Simulation summary

Experimentally, unstrained Ag (Fm-3m) has a density of 10.5 g/cm³ (bulk). Experimentally, unstrained Ag (fcc, Fm-3m) has a = 4.086 Å. DFT-r2SCAN predicts that Ag (silver) (+0.8% uniaxial strain along [111]) has an a of 4.109 angstrom, a density of 10.33 g/cm³, an avg. NN distance r$_{NN}$ of 2.896 angstrom, a minimum first-shell coordination distance d$_{min}$ of Ag of 2.896 angstrom, a largest Ag–ligand distance in the first coordination shell of 2.916 angstrom and a mean transverse strain ε$_{trans}$ of -0.238 %.
DFT-r2SCAN predicts that B$_{3}$NP$_{2}$ in Imm2 has an a of 3.009 angstrom, a cell length b of 9.035 angstrom, a c of 4.244 angstrom, a density of 3.119 g/cm³, an avg. NN distance r$_{NN}$ of 1.724 angstrom and a minimum first-shell coordination distance d$_{min}$ of P of 1.924 angstrom.
DFT-PBEsol predicts that LaNiAs in P6$_{3}$/mmc has an a of 4.118 angstrom, a c of 8.116 angstrom, a density of 7.593 g/cm³ and an avg. NN distance r$_{NN}$ of 2.627 angstrom.
DFT-r2SCAN predicts that SrMgAgSn2 in I-4m2 (-3% uniaxial strain along [001]) has an a of 4.687 angstrom, a c of 11.94 angstrom, a density of 5.789 g/cm³, an avg. NN distance r$_{NN}$ of 2.967 angstrom, a minimum first-shell coordination distance d$_{min}$ of Sr of 3.595 angstrom and a largest Sr–ligand distance in the first coordination shell of 3.795 angstrom.
In experiments on Mg2GeO4 (olivine, Pnma) at ambient pressure, the density is 4.04 g/cm³. DFT-r2SCAN predicts that Mg$_{2}$GeO$_{4}$ (magnesium orthogermanate) in Imma (at 4 GPa) has an a of 5.777 angstrom, a cell length b of 11.68 angstrom, a c of 8.303 angstrom, a density of 4.392 g/cm³, an avg. NN distance r$_{NN}$ of 1.852 angstrom and a minimum first-shell coordination distance d$_{min}$ of O of 1.748 angstrom.
When Cu2CdSnS4 (tetragonal, I-42m) at ambient pressure is measured, a = 5.581 Å and the density is 4.75 g/cm³. DFT-HSE06 gives stannite copper cadmium tin sulfide (at 3 GPa) an a of 5.548 angstrom, a c of 10.74 angstrom, a density of 4.888 g/cm³, an avg. NN distance r$_{NN}$ of 2.342 angstrom, a minimum first-shell coordination distance d$_{min}$ of Cd of 2.513 angstrom and a largest Cd–ligand distance in the first coordination shell of 2.513 angstrom.
DFT-r2SCAN gives SrLu2O4 in Fd-3m an a of 9.608 angstrom, a density of 7.512 g/cm³ and an avg. NN distance r$_{NN}$ of 2.263 angstrom.
DFT-r2SCAN predicts that SrTiF$_{6}$ (strontium hexafluorotitanate) in R-3m has an a of 7.157 angstrom, a c of 6.985 angstrom, a density of 4.011 g/cm³, an avg. NN distance r$_{NN}$ of 1.965 angstrom, a minimum first-shell coordination distance d$_{min}$ of Ti of 1.867 angstrom and a largest Ti–ligand distance in the first coordination shell of 1.867 angstrom.
DFT-r2SCAN gives Pd$_{2}$InGa in Cmmm an a of 4.354 angstrom, a cell length b of 4.369 angstrom, a c of 6.726 angstrom, a density of 10.31 g/cm³, an avg. NN distance r$_{NN}$ of 2.692 angstrom and an average distance from Ga to its 8 nearest neighbors of 2.631 angstrom.
DFT-r2SCAN predicts that Au6LiAg in Cmmm (-0.75% uniaxial strain along [010]) has an a of 5.742 angstrom, a cell length b of 8.200 angstrom, a c of 5.771 angstrom, a density of 15.85 g/cm³, an avg. NN distance r$_{NN}$ of 2.853 angstrom and a minimum first-shell coordination distance d$_{min}$ of Ag of 2.871 angstrom.
DFT-r2SCAN gives Cs3Tl2InO6 in C2/m an a of 6.072 angstrom, a cell length b of 10.52 angstrom, a c of 7.005 angstrom, a density of 7.891 g/cm³, an avg. NN distance r$_{NN}$ of 2.452 angstrom and a ∠(a, c) of the conventional cell of 106.8 degrees.
DFT-r2SCAN predicts that Ti$_{4}$MoNi in P4/mmm has an a of 3.114 angstrom, a c of 9.473 angstrom, a density of 6.255 g/cm³, an avg. NN distance r$_{NN}$ of 2.659 angstrom and an average distance from Ni to its 8 nearest neighbors of 2.636 angstrom.